Task: estimate the r2SCAN+rVV10 result for a Cd dopant on an In site in InGaAl2O6 (R-3) (1 in 4).
Answer: computed widest gap near the Fermi level 3.533 eV and computed gap between filled and empty levels 0.000 eV

Task: estimate the r2SCAN0 result for a Te dopant on a S site (site 2 of 2) in ordered SnS1.5Se0.5 (C2) (1 in 18).
Answer: computed widest gap near the Fermi level 3.337 eV and computed gap between filled and empty levels 3.337 eV

Q: What does HISS give for N substituting for O (2-fold site) in NaBiHf2O6 (C2/m) (1 in 18) (remark: doubtful)?
A: The computed widest gap near the Fermi level is 2.789 eV.

Q: What does r2SCAN give for Pb8S4SeTe3 (P-1)?
A: The computed widest gap near the Fermi level is 0.831 eV and the computed gap between filled and empty levels is 0.831 eV.

Q: What does PBEsol give for a neutral Te vacancy in BaIn2Te4 (I422) (28-atom cell)?
A: The computed widest gap near the Fermi level is 0.779 eV and the computed gap between filled and empty levels is 0.779 eV.

Q: What does HISS give for InGa3Se4Te2 (Cm)?
A: The computed widest gap near the Fermi level is 1.791 eV and the computed gap between filled and empty levels is 1.791 eV.

Q: What does DD-RSH-CAM give for a Ta dopant on a Mo site in ZrMo2O8 (C2/m) (1 in 8) (remark: doubtful: the cells may differ in a second way, such as a distortion that only some of them made, so their differences needn't come from the stated change)?
A: The computed widest gap near the Fermi level is 4.598 eV and the computed gap between filled and empty levels is 4.598 eV.

When undoped Al2O3 (θ, C2/m) is measured, the band gap is 7.4 eV.
Task: estimate the DSH result for a Sc dopant on an Al site (6-fold site) in θ-Al2O3 (C2/m) (1 in 24).
Answer: computed widest gap near the Fermi level 8.559 eV and computed gap between filled and empty levels 8.559 eV

Task: estimate the r2SCAN result for Cd6S2Se3Te (Pm).
Answer: computed widest gap near the Fermi level 0.809 eV and computed gap between filled and empty levels 0.809 eV

Q: What does BLYP give for an In dopant on a Tl site in CrVO4-type TlPO4 (1 in 6)?
A: The computed widest gap near the Fermi level is 0.991 eV and the computed gap between filled and empty levels is 0.991 eV.

Experiment gives undoped MgMoO4 (C2/m) a band gap of 4.97 eV (single crystal, optical absorption edge).
Task: estimate the HSE06 result for a Te dopant on a Mg site (site 2 of 2) in β-MgMoO4 (1 in 8).
Answer: computed widest gap near the Fermi level 3.118 eV and computed gap between filled and empty levels 1.272 eV

Task: estimate the DSH result for a Ba dopant on a Ca site in CaBi2O6 (P-31m) (1 in 6).
Answer: computed widest gap near the Fermi level 3.795 eV and computed gap between filled and empty levels 3.795 eV

Q: What does evGW@r2SCAN give for Zn substituting for Mg (4-fold site) in Mg3BN3 (P63/mmc) (16.7% Zn)?
A: The computed widest gap near the Fermi level is 3.279 eV and the computed gap between filled and empty levels is 3.279 eV.

When undoped Mg2SiO4 (forsterite, Pnma) is measured, the band gap is 8.7 eV (300 K, normal-incidence specular reflectance).
Task: estimate the HSE06 result for a Cu dopant on a Si site in Mg2SiO4 (Cmc21) (1 in 6).
Answer: computed widest gap near the Fermi level 4.420 eV, computed gap between filled and empty levels 1.529 eV, net spin moment of the cell 1 μB and largest spin moment on one atom 0.536 μB

When undoped BeO (wurtzite, P63mc) is measured, the band gap is 10.6 eV.
Task: estimate the DD-r2SCANH result for a Co dopant on a Be site in alpha-BeO (1 in 36) (remark: doubtful).
Answer: computed widest gap near the Fermi level 8.536 eV

Q: What does HISS give for a neutral Cr vacancy defect (site 2 of 2) in CaCr2HfO6 (R3) (40-atom cell) (remark: doubtful)?
A: The computed widest gap near the Fermi level is 3.646 eV.

Task: estimate the DD-r2SCANH result for TaCl3Br (Immm).
Answer: computed widest gap near the Fermi level 3.057 eV and computed gap between filled and empty levels 3.057 eV

Q: What does PBEsol give for a Sn dopant on a Sb site in Rb3SbF6 (R3) (1 in 4)?
A: The computed widest gap near the Fermi level is 2.000 eV and the computed gap between filled and empty levels is 0.254 eV.

Task: estimate the HSE06 result for LaInOSe2 (Aem2).
Answer: computed widest gap near the Fermi level 1.845 eV and computed gap between filled and empty levels 1.845 eV

Task: estimate the r2SCAN result for a Ca dopant on an Y site in NaYPO4F (C2/m) (1 in 4).
Answer: computed widest gap near the Fermi level 6.195 eV and computed gap between filled and empty levels 0.000 eV

Experiment gives C (diamond, Fd-3m) a band gap of 5.47 eV (undoped).
Task: estimate the HSE06 result for S substituting for C in rhombohedral graphite (C) (R-3m) (1 in 64).
Answer: computed widest gap near the Fermi level 0.274 eV and computed gap between filled and empty levels 0.274 eV

Q: What does DD-r2SCANH give for Ga3BP4 (Amm2)?
A: The computed widest gap near the Fermi level is 1.627 eV and the computed gap between filled and empty levels is 1.627 eV.

Q: What does DD-RSH-CAM give for Sr2SnI6 (R-3m)?
A: The computed widest gap near the Fermi level is 3.196 eV and the computed gap between filled and empty levels is 3.196 eV.

Task: estimate the PBE0 result for NaBaIrH6 (F-43m).
Answer: computed widest gap near the Fermi level 5.240 eV and computed gap between filled and empty levels 5.240 eV

When undoped LaF3 (P-3c1) is measured, the band gap is 9.7 eV.
Q: What does HSE06 give for a Sr dopant on a La site in LaF3 (P63/m) (1 in 12)?
A: The computed widest gap near the Fermi level is 9.787 eV and the computed gap between filled and empty levels is 0.000 eV.

Q: What does HSE06 give for a neutral P vacancy defect (site 5 of 5) in ordered GaP0.625As0.375 (P1) (32-atom cell)?
A: The computed widest gap near the Fermi level is 0.536 eV and the computed gap between filled and empty levels is 0.000 eV.

Task: estimate the PBE0 result for a F dopant on an O site (3-fold site) in β-CoSO4 (1 in 32) (remark: not the ground state).
Answer: computed widest gap near the Fermi level 2.646 eV, computed gap between filled and empty levels 0.675 eV, net spin moment of the cell 23 μB and largest spin moment on one atom 2.701 μB

Task: estimate the HSE06 result for a neutral N vacancy (next to 2 Ge and 2 Si) in HfGe2Si3N8 (C2/m) (56-atom cell).
Answer: computed widest gap near the Fermi level 1.601 eV and computed gap between filled and empty levels 0.000 eV

Q: What does r2SCAN give for a Cr dopant on a Si site in Ba3SiO5 (I4/mcm) (1 in 4)?
A: The computed widest gap near the Fermi level is 1.766 eV and the computed gap between filled and empty levels is 1.766 eV.

Task: estimate the PBEsol+SOC result for HfGeO4 (C2/c).
Answer: computed widest gap near the Fermi level 4.226 eV and computed gap between filled and empty levels 4.226 eV

Q: What does HSE06 give for a Sn dopant on a Sb site in K2CuSb (Cmcm) (1 in 8)?
A: The computed widest gap near the Fermi level is 0.762 eV, the computed gap between filled and empty levels is 0.000 eV, the net spin moment of the cell is 1 μB and the largest spin moment on one atom is 0.171 μB.

As measured, ThNF (R-3m) has a band gap of 3.0 eV (approximate experimental value).
Task: estimate the HISS result for ThNF (R-3m).
Answer: computed widest gap near the Fermi level 3.712 eV and computed gap between filled and empty levels 3.712 eV